Compound	Symmetry	Case	Theory	Theoretical smallest direct gap [eV]	experiment
In6AlGaTe8	Amm2	-	rSCAN	0.396	-
ZrGe2N4	R3m, rhombohedral	+1.5% [0001] uniaxial strain	HSE06	1.978	-
Bi2Sb2SeTe5	R3m, rhombohedral	biaxially strained by -2.25% in the (0001) plane	r2SCAN+D3(BJ)	0.317	-
MgZnAsF	P3m1, trigonal	under 6 GPa	PBE+D3(BJ)	1.109	-
tetragonal Ruddlesden-Popper Sr3Hf2O7	I4/mmm	+2.4% uniaxial strain along [110]	LDA	3.616	-
aluminum chloride AlCl3	C2/m, monoclinic	-	HSE06	6.669	-
gallium aluminum oxide GaAlO3	Cm, monoclinic	biaxially strained by +0.5% in the (001) plane	PBE+D3(BJ)	2.982	GaAlO3 (alloy, R-3c): band gap 6.45 eV (film, XPS energy-loss onset)
ZnPtF6	R-3	+1% uniaxial strain along [11-20]	HSE06@PBE	4.318	-
thallium tantalum selenide Tl3TaSe4	I-43m, cubic	-	HSE06	2.962	-
Sn4Ge4Te9S3	P1	-4.5% uniaxial strain along [100], other dimensions held	GLLB-SC	0.618	-
Ca2AsCl	P3m1, trigonal	biaxially strained by +1.5% in the (0001) plane	PBE+D3	2.066	-
yttrium tantalum niobium oxide Y2TaNbO8	C2, monoclinic	biaxially strained by -2.25% in the (100) plane	LDA	3.654	-